Formula, Space group, System, Functional, Calculated VBM–CBM gap [eV], experiment
TaNb3Au2, "Amm2, orthorhombic", -, MS-PBEl, 0.0, -
RbAsS2, Cc, "+2% biaxial strain in the (010) plane, other dimensions held", PBEsol, 1.9, -
PdCu4, I4/m, +2.25% uniaxial strain along [001], HSE06, 0.0, -
ZrNbTiN3, "P6322, hexagonal", -, LDA, 0.0, -
Al2S2ClBr, "Cm, monoclinic", -, mTASK, 5.3, -
BaAg2SnS4, "I222, orthorhombic", "uniaxially strained by -3.6% along [010], zero transverse strain", r2SCAN, 0.8, "unstrained BaAg2SnS4 (I222): band gap 1.77 eV (powder, UV-Vis-NIR diffuse reflectance)"
Ta2Nb2W4B3C, "Cm, monoclinic", -, HSE06, 0.0, -
MoCo2, "Immm, orthorhombic", -, r2SCAN, 0.0, -
Gd3YO, "Pm-3m, cubic", at p = 0.5 GPa, HSE06, 0.0, -
ZnO, F-43m, "+4.5% uniaxial strain along [001], other dimensions held", HSE12s, 2.7, "unstrained ZnO (zinc blende, F-43m): band gap 3.27 eV"
Ag2Ga2S3Te, C2, "+1.5% biaxial strain in the (010) plane, other dimensions held", AM05, 0.7, -
2H-NbS2, "P63/mmc, hexagonal", "uniaxially strained by +3% along [11-20], zero transverse strain", LDA, 0.0, "unstrained NbS2 (P63/mmc): band gap 0 eV (a metal, no gap)"